Calculated properties

Crystal  Symmetry  Case  Method  Remark  Result  measured
ordered Mg0.5Zn0.5O  R-3m  -  PBEsol  -  formation enthalpy -2.11 eV per atom  -
germanium phosphide  -  neutral Ge vacancy (V_Ge) (site 3 of 3) in a sheet, 36-atom cell  HSE06  doubtful  calculated widest DOS gap near the Fermi level EF 0.617 eV  -
cubic indium germanate  -  Sn substituting for In (Sn_In), 1 in 8  PBE+D3(BJ)  doubtful: it includes the strain energy of another functional's geometry  energy of substitution 1.15 eV  -
Mg3Au  P63/mmc  (0001) surface, 4.3 Å film  LDA  doubtful: it includes the strain energy of another functional's geometry  surface energy 1.07 J m-2  -
SrCu2S2 (100)  I4/mmm  11.2 Å film  r2SCAN+D3(BJ)-ATM  -  VBM depth below vacuum 3.85 eV  -
auric oxide  Fdd2  -  MACE-MPA-0+D3(BJ) (machine-learned potential)  -  mean atomic volume 13.6 A^3/atom  volume = 12.95 Å³/atom (diffraction)
Ta3Nb3P2N4  P1  -  PET-OMAD-S (machine-learned potential)  -  mean atomic volume 12.4 A^3/atom  -
ZnS  -  (10-10) film, about 13 Å thick  HSE06@PBE  -  calculated minimum direct energy gap 3.302 eV  -
lithium selenide  Immm  neutral Cu interstitial defect (Cu_i), under +0.5% of biaxial strain in the (110) plane, 24-atom cell  PBE  doubtful  total spin magnetic moment of the cell 0.103 Bohr magnetons; highest spin magnetic moment among all atomic sites 0.021 Bohr magnetons  -
TiSiC2 (10-10)  P63mc  5.6 Å film  PBEsol  -  CBM depth below vacuum 4.28 eV  -
silver gallium telluride  I-42d  -  r2SCAN  -  formation enthalpy -0.35 eV per atom  formation enthalpy = -119.6 kJ/mol (298 K, EMF)
Y2O2Te  I4/mmm  Pb substituting for Y, 25% Pb  r2SCAN  -  calculated widest DOS gap near the Fermi level EF 1.537 eV; calculated HOMO-LUMO energy gap ΔEHL 0.000 eV  -
Ni2In3  P-3m1  neutral In vacancy (V_In) (6-fold site), 30-atom cell  PBEsol  -  average nearest-neighbor outward relaxation at the defect site 0.067 Å; greatest distance moved by any host atom 0.222 Å  -
MgZn2Al2Si3N8  Pm  -  PBEsol  -  formation enthalpy -1.05 eV per atom  -
Sn3SiC4  P-43m  -  PBE  -  formation enthalpy 0.56 eV per atom  -
fluorite-type CoSi2  Fm-3m  (111) surface, 15.3 Å film  PBEsol  -  WF 5.15 eV  CoSi2 (Fm-3m): work function = 4.77 eV (photoemission in ultrahigh vacuum)
cristobalite-type germania (001)  P41212  9.1 Å film  PW91  -  calculated Eg 1.90 eV  bulk GeO2 (rutile, P42/mnm): band gap = 4.68 eV (10 K, optical absorption)
NiAg2Cu2Al5 (010)  Cm  8.2 Å film  PBEsol  doubtful  DOS within ~0.2 eV of EF 0.331 states/eV per atom  -
alpha-NaHg (001)  -  10.7 Å film  PBEsol  -  DOS within ~0.2 eV of EF 0.366 states/eV per atom  -
TiNbSi4  Amm2  -  r2SCAN  -  mean atomic volume 14.5 A^3/atom  -
CaCuP (11-20)  P63/mmc  6.0 Å film  PBEsol  -  CBM depth below vacuum 3.65 eV  -
ordered Ti0.5Zr0.5Te2  P2/m  sheet, 1 layer  revPBE  -  WF 4.85 eV  -
ordered Mg0.25Zn0.75Se  P-43m  -  PBEsol  -  mean atomic volume 23.3 A^3/atom  -
Hf2NP  R-3m  C substituting for N (C_N), 25% C  PBE  -  DOS within ~0.4 eV of EF 0.258 states/eV per atom  -
dicopper antimonide  -  (001) film, about 12 Å thick  PW91  -  DOS within ~0.2 eV of EF 0.401 states/eV per atom  -
NaAg2CuI4  P-42m  -  PET-MAD-S 1.6 (machine-learned potential)  -  mean atomic volume 34.8 A^3/atom  -
TiTaNbC3  Imm2  -  PBE  -  DOS within ~0.2 eV of EF 0.316 states/eV per atom  -
ordered Ge0.5Si0.5O2  P-421m  neutral O vacancy (V_O) (next to 2 Ge and 1 Si), 24-atom cell  r2SCANh  -  calculated widest DOS gap near the Fermi level EF 4.039 eV; calculated HOMO-LUMO energy gap ΔEHL 4.039 eV  -
chromium monoboride  Cmcm  neutral antisite Cr on the B sublattice (Cr_B), 24-atom cell  LDA  -  DOS within ~0.4 eV of EF 0.686 states/eV per atom  -
Ca2PdCd (010)  Amm2  6.2 Å film  revPBE  -  WF 2.99 eV  -
alpha-LiGaO2  R-3m  (11-20) surface, 8.7 Å film  r2SCAN+D3(BJ)  -  CBM depth below vacuum 2.88 eV  -
ordered In0.5Ga0.5N  P-4m2  Pb substituting for In (Pb_In), under -0.5% of biaxial strain in the (001) plane (on the ordered crystal's own axes), 1 in 8  PBEsol  -  cell parameter a 3.320 Å; lattice constant c 4.860 Å; average bond length at the dopant site (4 nearest neighbors) 2.207 Å; change in cell volume per atom 1.027 %  -